Calculations on RhInCu2 [Pmm2] with WC yield a volume of 14 Å³ per atom.
With DFT-r2SCAN, we obtain for Mg6Si2NF [Fm-3m] a formation energy of -0.7 eV per atom.
Calculations on Ba2LaNbO6 [C2/m] with DFT-r2SCAN yield a volume of 16 Å³ per atom. Experiment gives Ba2LaNbO6 (C2/m) a volume of 15.61 Å³/atom (300 K, diffraction).
Calculations on Rb2HfClBr5 [I4mm] with DFT-r2SCAN (remark: doubtful) yield an electron effective mass of 1.41 electron masses.
With rev-vdW-DF2, we obtain for VReSe3Te [Pm] a volume of 21 Å³ per atom.
Calculations on chalcopyrite MgSiP2 [I-42d] (+1% uniaxial strain along [100], other dimensions held) with DFT-r2SCAN yield a calculated smallest direct gap of 1.620 eV. In the lab, unstrained MgSiP2 (chalcopyrite, I-42d) shows a band gap of 2.34 eV (UV-vis-NIR transmittance).
Calculations on HgSnBi2 [Fm-3m] (cell parameters taken from CdSnBi2) with DFT-r2SCAN yield a mean distance to the nearest neighbour of 3.341 Å and a mean distance from the Hg site to its 8 nearest neighbours of 3.341 Å.
With TASK, we obtain for PbZnSSe [P63mc] (remark: doubtful) a hole mass (harmonic mean over directions) of 0.733 m_e.
With DFT-HSE06, we obtain for NaAg2AlF6 [Fm-3m] (under 6 GPa pressure) a lattice constant a of 7.793 Å, a density of 5.329 g/cm³, a mean distance to the nearest neighbour of 2.012 Å, a shortest distance from F to its first shell of neighbours of 1.784 Å, a longest distance from F to its first shell of neighbours of 1.784 Å and a change in volume of -7.593 %.
Calculations on C5FeSe5 [C2/c] with rVV10 yield a formation energy of 0.9 eV per atom.
With PET-MAD-S 1.6 (machine-learned potential), we obtain for bismuth oxide fluoride (BiOF) [R-3m] (under 9 GPa pressure) a volume of 14 Å³ per atom. When BiOF (P4/nmm) at ambient pressure is measured, the volume is 14.66 Å³/atom (diffraction).
With SevenNet-l3i5 (machine-learned potential), we obtain for TaCo [P4/mmm] (cell parameters taken from TaPd) an elastic constant C44 of 39.58 GPa, a Poisson's ratio (Hill average) of 0.414, a longitudinal speed of sound in a polycrystal of 3.153 km/s, a transverse speed of sound in a polycrystal of 1.210 km/s and an elastic Debye temperature of 160.6 K.
With DFT (LDA), we obtain for C7H3AtN4 [P21] (under 1.5 GPa pressure) (remark: doubtful) an electron effective mass of 6.61 electron masses.
With MACE-MPA-0 (machine-learned potential), we obtain for Pd2AuNiSn4 [P-3m1] a formation energy of -0.4 eV per atom.
With BLYP, we obtain for Ag12In3Bi [Im-3m] (uniaxial strain ∥ [001]: -1.2%) (remark: doubtful: the k-mesh, or the interpolation on it, may be too coarse) a density of states within about 0.4 eV of the Fermi level of 0.308 states/eV per atom.
Calculations on AlN [F-43m] (at 3 GPa) with GW (G₀W₀@HSE06) yield a calculated smallest direct gap of 6.646 eV. In experiments on AlN (F-43m), the smallest direct gap is 5.93 eV (film, spectroscopic ellipsometry).
With DFT-PBEsol, we obtain for ordered Sc0.2In0.4Ga0.4N [Imm2] a lowest optical phonon at the zone centre (negative if imaginary) of 78.84 cm⁻¹.
Calculations on HfZr3Ti3Mg [P3m1] with DFT-PBEsol yield a density of states within about 0.4 eV of the Fermi level of 1.174 states/eV per atom.
With DFT-PBEsol, we obtain for Cs3RbOI2 [Immm] (-1% biaxial strain in the (001) plane) an energy relative to the unstrained cell of 0.787 meV/atom and a mean in-plane stress, positive in tension of -0.285 GPa.
With rev-vdW-DF2, we obtain for Ce2GeCl2 [P-3m1] (under 2 GPa pressure) a change in volume of -5.909 %.
With HSE06+D3, we obtain for nitrogen (N) [C2/c] (under 4 GPa pressure) a longest distance from N to its first shell of neighbours of 1.101 Å and a change in volume of -29.38 %.
Calculations on Cu2HgGeS2Te2 [C2] with PET-OMat-S (machine-learned potential) (remark: without LO-TO splitting) yield a highest zone-center phonon of 311 cm⁻¹.
With DFT-r2SCAN, we obtain for Ni2GaS3 [Cm] (Imm2 ordering) a density of states within about 0.4 eV of the Fermi level of 0.814 states/eV per atom and an energy relative to the Cc order of 7.226 meV/atom.
With HSEsol, we obtain for Ba3CoC4 [C2/m] a volume of 20 Å³ per atom.